First-principles data

Calculations on BaCdO$_2$ [I$\bar{4}$2d, tetragonal] with DFT (PBE) yield a mean atomic volume of 19.3 Å³/atom. Experimentally, BaCdO2 (Pnma) has a volume of 16.86 Å³/atom (diffraction).

With rev-vdW-DF2, we obtain for IrTeI [P4$_2$/mmc, tetragonal] a mean atomic volume of 29.1 Å³/atom.

Calculations on PbMnO(BO$_3$) [Pnma, orthorhombic] with DFT (PBEsol) yield a mean atomic volume of 12.1 Å³/atom. Measurements on PbMnO(BO3) (Pnma) find a volume of 12.30 Å³/atom (299 K, diffraction).

With DFT (r2SCAN), we obtain for Ni$_4$Rh$_5$H$_3$ [Immm, orthorhombic] a mean atomic volume of 10.0 Å³/atom.

Calculations on GeSiF$_8$ [P$\bar{4}$3m, cubic] with rev-vdW-DF2 yield a mean atomic volume of 16.4 Å³/atom.

With r2SCAN+U, we obtain for Li$_5$Co$_3$O$_8$ [C2/m, monoclinic] a mean atomic volume of 7.9 Å³/atom.

With DFT (r2SCAN), we obtain for Gd2MgAu2 [P4/mbm] a mean atomic volume of 24.3 Å³/atom.

With r2SCAN+rVV10, we obtain for Pb$_2$GaCl$_7$ [P2$_1$/m, monoclinic] a mean atomic volume of 28.5 Å³/atom.